Computed values

Ba4AgCu3S4F4 [P4/nmm] | HSE | magnetic moment per atom 0.0 μB/atom
NaCaZrNbO6 [P21] | r²SCAN | density 4.62 g/cm^3 | energy relative to the most stable decomposition products -11 meV atom⁻¹ | cohesive energy 6.42 eV/atom
BaAl2Te4 [Fddd] | HSE | calculated E_gap 2.4 eV
TaSbO4 [P-1] | HSE | calculated minimum vertical gap between the valence and conduction bands 3.80 eV | bandgap calculated with spin–orbit coupling (SOC) 3.70 eV; vs experiment: TaSbO4 (Pna21): band gap = 3.7 eV (powder, diffuse reflectance)
Lu2Co3Ga [P63/mmc], (10-11) surface | r²SCAN | surface energy γ 1.8 J/m^2
ScCo2As [Fm-3m] | r²SCAN | mean atomic volume 13 Å³/atom
CaAl2ON2 [Cmc21] | r2SCAN+U, at the ground state's structure | estimated EC − E_5d(Ce³⁺) 0.98 eV
CsLa2Ti6Bi10 [Fmmm] | r2SCAN+rVV10 | formation enthalpy -0.6 eV/atom
NiTi4S8 [F-43m] | r²SCAN | mean atomic volume 18 Å³/atom
1T-HfS2 [P-3m1], start: r²SCAN, carriers: electrons | G0W0@r2SCAN, with spin-orbit coupling where it matters, averaged at 300 K, over all directions | mean effective mass of conduction electrons from one-shot GW 0.65 m_0
Li8HfO6(0001) surface [R-3] | r²SCAN | surface energy γ 0.6 J/m^2
Ba3TiCo11As36 [P-3] | r²SCAN | B0 106 GPa
RbTa7Mo2N10 [P-6m2] | r2SCAN+rVV10 | B0 301 GPa
CaGeI4(110) surface [Cmmm] | r²SCAN | E_vac − E_VBM 6.0 eV
Mg3Ta4O12F2 [C2/c] | r²SCAN | shear modulus μ 75 GPa | Young's modulus of elasticity 192 GPa
Lu2BiO3Cl3 [P21/m] | PBE0 | magnetic moment per atom 0.0 μB/atom
anatase hafnium dioxide [I41/amd] | r²SCAN | magnetic moment per atom 0.0 μB/atom
Ti2WAl [Fm-3m] | r²SCAN | B0 166 GPa
Tl2OsO5 [P21/c] | r²SCAN | B0 18 GPa
FeAu2Al2 [I4/mmm] | r²SCAN | density 11.50 g/cm^3 | energy relative to the most stable decomposition products 44 meV atom⁻¹ | cohesive energy 4.03 eV/atom | D(EF) 0.24 per eV per atom
Pd2GaGe [P21/m] | r²SCAN | density 9.29 g/cm^3 | energy relative to the most stable decomposition products 25 meV atom⁻¹ | cohesive energy 4.24 eV/atom | D(EF) 0.30 per eV per atom
Y3SiTe2 [C2/m] | r²SCAN | mean atomic volume 28 Å³/atom
KNa11Rh6F36 [P321] | r²SCAN | formation enthalpy -2.4 eV/atom
CuMo2O6 [Amm2] | r2SCAN+U | formation enthalpy -1.6 eV/atom
V9S16 [Pm] | r²SCAN | density 3.59 g/cm^3 | energy relative to the most stable decomposition products 72 meV atom⁻¹ | cohesive energy 4.63 eV/atom
ZrIrSb [F-43m], (111) surface | r2SCAN+rVV10 (remark: may be polar) | surface energy γ 2.0 J/m^2
LiIn3Al2As4Te2 [P-4m2] | r2SCAN+rVV10 | density 4.83 g/cm^3 | cohesive energy 3.40 eV/atom
Ce2ZrO6 [C2/c] | r²SCAN | density 6.70 g/cm^3 | cohesive energy 7.10 eV/atom
GeSi2O6 [C2/c] | r2SCAN+rVV10, without spin-orbit coupling, over all directions | me* 0.55 m_0
BaLa2SnOS [P4/nmm] | r2SCAN+rVV10 | magnetic moment per atom 0.0 μB/atom
LaY7N8 [Fm-3m], (100) surface | r²SCAN | surface energy γ 1.0 J/m^2
KNaCuNbOTe3 [P21/c] | r²SCAN | shear modulus μ 6 GPa | Young's modulus of elasticity 17 GPa